{"compound": "Ge2 Ta1", "space_group": "#139", "method": "r2SCAN meta-GGA", "remark": "doubtful: differences from other cells or methods may come from unequal k-meshes, smearings or other settings; without LO-TO splitting", "highest optical phonon frequency at Γ [cm⁻¹]": 227}
{"compound": "Cu1 Ta1 Zr1", "space_group": "#107", "method": "DFT (PBEsol)", "remark": "without LO-TO splitting", "highest optical phonon frequency at Γ [cm⁻¹]": 194}
{"compound": "Co1 Cu1 Pt1 Ti1", "space_group": "#99", "method": "PET-OMat-S (machine-learned potential)", "remark": "without LO-TO splitting", "highest optical phonon frequency at Γ [cm⁻¹]": 224}
{"compound": "N4 Si3", "space_group": "#220", "system": "in the unit cell of Ge3N4", "measured": "unstrained N4 Si3 (P63/m): highest zone-centre phonon 1047 cm⁻¹ (Raman)", "method": "MACE-MPA-0 (machine-learned potential)", "remark": "without LO-TO splitting", "highest optical phonon frequency at Γ [cm⁻¹]": 687}
{"compound": "Al1 B1 La2 O6", "space_group": "#123", "method": "PET-OMat-S (machine-learned potential)", "remark": "without LO-TO splitting", "highest optical phonon frequency at Γ [cm⁻¹]": 730}
{"compound": "CaF2-type NiSi2", "system": "uniaxial strain ∥ [110]: -2.25%, transverse dimensions constant", "method": "GFN1-xTB (tight binding)", "remark": "without LO-TO splitting", "highest optical phonon frequency at Γ [cm⁻¹]": 223}
{"compound": "B3 In1 N4", "space_group": "#25", "method": "PBE+D3(BJ)", "remark": "without LO-TO splitting", "highest optical phonon frequency at Γ [cm⁻¹]": 1570}
{"compound": "CdInAlO4", "space_group": "R3m", "method": "MACE-MPA-0+D3(BJ) (machine-learned potential)", "remark": "without LO-TO splitting", "highest optical phonon frequency at Γ [cm⁻¹]": 653}
{"compound": "ordered HgS0.5Se0.5", "space_group": "#115", "system": "uniaxial [001] strain of +1%", "method": "PET-MAD-S 1.6 (machine-learned potential)", "remark": "without LO-TO splitting", "highest optical phonon frequency at Γ [cm⁻¹]": 218}
{"compound": "S2 W1", "system": "2D sheet, biaxial in-plane strain ε = +1%", "method": "DFT (PBEsol)", "remark": "without LO-TO splitting", "highest optical phonon frequency at Γ [cm⁻¹]": 436}
{"compound": "LiAsSe2", "space_group": "C2/m", "method": "DFT (PBEsol)", "remark": "without LO-TO splitting", "highest optical phonon frequency at Γ [cm⁻¹]": 270}
{"compound": "Ag1 Mg1", "space_group": "#166", "method": "SevenNet-0 (machine-learned potential)", "remark": "without LO-TO splitting", "highest optical phonon frequency at Γ [cm⁻¹]": 250}
{"compound": "Br4 Pa1", "space_group": "#141", "method": "r2SCAN meta-GGA", "remark": "without LO-TO splitting", "highest optical phonon frequency at Γ [cm⁻¹]": 198}
{"compound": "2H-MoTe2", "system": "uniaxial [1-100] strain of +3.6%", "measured": "unstrained MoTe2 (P63/mmc): highest zone-centre phonon 290 cm⁻¹ (micro-Raman)", "method": "r2SCAN+rVV10", "remark": "without LO-TO splitting", "highest optical phonon frequency at Γ [cm⁻¹]": 290}
{"compound": "Ge1 O4 Th1", "space_group": "#141", "system": "uniaxial strain ∥ [100]: -3%, transverse dimensions constant", "method": "DFT (PBEsol)", "remark": "without LO-TO splitting", "highest optical phonon frequency at Γ [cm⁻¹]": 841}
{"compound": "Co1 Si1 V1", "space_group": "#216", "system": "uniaxial [001] strain of +1%", "method": "AM05", "remark": "without LO-TO splitting", "highest optical phonon frequency at Γ [cm⁻¹]": 382}
{"compound": "In1 Sb1 Se2 Te1", "space_group": "#160", "method": "DFT-LDA", "remark": "without LO-TO splitting", "highest optical phonon frequency at Γ [cm⁻¹]": 191}
{"compound": "Al1 In1 N3 Y1", "space_group": "#156", "method": "PET-MAD-S 1.6+D3(BJ) (machine-learned potential)", "remark": "without LO-TO splitting", "highest optical phonon frequency at Γ [cm⁻¹]": 673}
{"compound": "Hg3 Se1 Te2", "space_group": "#44", "system": "in the unit cell of Cd3SeTe2", "method": "PET-MAD-S 1.6 (machine-learned potential)", "remark": "without LO-TO splitting", "highest optical phonon frequency at Γ [cm⁻¹]": 164}
{"compound": "Ga5AlPSb5", "space_group": "Cm", "method": "SevenNet-0 (machine-learned potential)", "remark": "without LO-TO splitting", "highest optical phonon frequency at Γ [cm⁻¹]": 307}
{"compound": "Ag3In", "space_group": "P-3m1", "system": "-1.2% biaxial strain in the (0001) plane", "method": "PET-OMat-S (machine-learned potential)", "remark": "without LO-TO splitting", "highest optical phonon frequency at Γ [cm⁻¹]": 158}
{"compound": "Cd2 Cl2 Cu1 O2", "space_group": "#139", "method": "DFT-LDA", "remark": "without LO-TO splitting", "highest optical phonon frequency at Γ [cm⁻¹]": 623}
{"compound": "Cs2 Hf1 I6", "space_group": "#225", "method": "r2SCAN meta-GGA", "remark": "without LO-TO splitting", "highest optical phonon frequency at Γ [cm⁻¹]": 150}
{"compound": "HfSiGe2", "space_group": "P-4m2", "method": "PET-OMat-S (machine-learned potential)", "remark": "without LO-TO splitting", "highest optical phonon frequency at Γ [cm⁻¹]": 338}